C₃₂H₂₈Cl₄CuN₆O₂ [P1̄]
functional: r2SCAN+rVV10
calculated band gap: 1.5 eV

K₂Pb₃Br₈ [C2/m]
functional: r2SCAN+rVV10
field gradient Vzz (K): -0.73 ×10²¹ V/m²
field gradient's asymmetry (K): 0.26
quadrupole coupling size (K): 1.06 MHz
highest NQR line (K): 0.537 MHz

Sc₂InSe₄ [Cmcm]
functional: r2SCAN
permittivity at 633 nm (ε1): 12
permittivity at 633 nm (ε2): 4.9

MnGeON [P4/nmm]
functional: r2SCAN+rVV10
electrons per atom (filled shells, O 2p): 4.9
band centre from the Fermi level (filled shells, O 2p): -4.99 eV
electrons per atom (filled shells, N 2p): 4.3
band centre from the Fermi level (filled shells, N 2p): -4.12 eV

NH₄LuP₂O₇ [P2₁/c]
functional: r2SCAN
hole mass (along b): 14 m_e
hole mass (at 3° from [101]): 15 m_e
hole mass (at 10° from [10−1]): 35 m_e

MnInF₃ [P1̄]
functional: r2SCAN+U+rVV10 shifted to the HSE06 gap
refractive index at 589 nm (nearly perpendicular to the bc plane): 1.90
refractive index at 589 nm (at 24° from c): 2.00
refractive index at 589 nm (at 14° from b): 2.84

ZrH2Se [R3m]
functional: HSE06
calculated least direct gap: 1.10 eV
calculated band gap with spin-orbit coupling: 0.87 eV

KLiCdSe2 [P3m1]
functional: r2SCAN+rVV10
nearest neighbours (Li–Se): 2.59 Å
nearest neighbours (Cd–Se): 2.60 Å
nearest neighbours (K–Se): 3.25 Å

Sr₂Pd₃Sb₂ [C2/m]
functional: r2SCAN
states at Fermi level with spin-orbit coupling: 0.40 per eV per atom

Ca₂IBr₃ [R3̄m]
functional: r2SCAN+rVV10
distance to the next valence band: 0.14 eV

KNa₂BS₃ [Pmmn]
functional: r2SCAN+rVV10
nearest neighbours (B–S): 1.81 Å
nearest neighbours (Na–S): 2.75 Å
nearest neighbours (K–S): 3.30 Å

2H-molybdenum diselenide [P6₃/mmc]
functional: r2SCAN+rVV10
electron density of states mass: 2.3 m_e
effective density of conduction states at 300 K: 9e+19 per cm³
distance to the next conduction band: 0.00 eV
hole mass: 0.97 m_e
hole density of states mass: 0.95 m_e
effective density of valence states at 300 K: 2.3e+19 per cm³
experiment: MoSe2 (P63/mmc): hole mass 0.6 m_e (monolayer, 80 K, micro-ARPES)